DFT results

compound & symmetry & case & theory & result & measured \\
\hline
NiGa5 & I4/mcm & - & r2SCAN & formation energy -0.15 eV atom⁻¹ & - \\
TlCoO2 & R32 & - & r2SCAN & average volume per atom 15.5 Å^3/atom & - \\
K2Se3 & Pnma & - & DD-r²SCANH with spin-orbit coupling & smallest vertical gap relative to the band gap Eg, both from DD-r2SCANH 0.06 eV & - \\
BaFeO(BO3) & P-6 & - & r2SCAN & formation energy -2.49 eV atom⁻¹ & - \\
LiAlSeBr2 & C2221 & gap: HSE06, wavelength: 589, thickness: 500 & an independent-particle absorption spectrum (r²SCAN, shifted to HSE06's gap) & Abbe value 27.8 & - \\
Ti2RuAl & Fm-3m & - & r2SCAN & mass per unit volume 6.13 g cm⁻³; cohesive energy per atom 5.30 eV atom⁻¹; DOS at EF 0.894 per eV per atom & - \\
GdNiAs & P63/mmc & - & r2SCAN & maximum atomic magnetic moment μ_max 7.10 Bohr magnetons; net magnetization 1.51 T; magnitude of the spin polarization at the Fermi level 37 %; energy advantage of parallel spin alignment over the best alternative arrangement 25 meV per magnetic atom & - \\
BAsS4 & I-4 & - & HSE06 & calculated minimum direct band gap 2.78 eV & - \\
Cs8Cu7Cl16 & Immm & - & r2SCAN & magnetic moment 0.00 μ_B/atom & - \\
CaCu3S4 & P-3m1 & - & r2SCAN & mass per unit volume 3.91 g cm⁻³; E_compound − E_competing phases 166 meV per atom; cohesive energy per atom 3.86 eV atom⁻¹; DOS at EF 0.42 per eV per atom & - \\
Mg2GeSiP4 & Pc & - & HSE06 & calculated bandgap 2.17 eV & - \\
Y3Fe9Co2B4 & P6/mmm & - & r2SCAN & magnetic moment 0.62 μ_B/atom & - \\
Na2Se2 & P63/mmc & - & r²SCAN+rVV10 & formation energy -1.00 eV atom⁻¹ & formation enthalpy -193.9 kJ/mol for NaSe (reaction calorimetry in liquid ammonia) \\
K3FeO4 & I-42m & - & r²SCAN+U & average volume per atom 18.7 Å^3/atom & K3FeO4 (Pnma): volume 17.15 Å³/atom (diffraction) \\
RbAs & P212121 & - & DD-r²SCANH with spin-orbit coupling & calculated bandgap 1.64 eV & - \\
LaCdSn & P63/mmc & - & r2SCAN & magnetic moment 0.00 μ_B/atom & - \\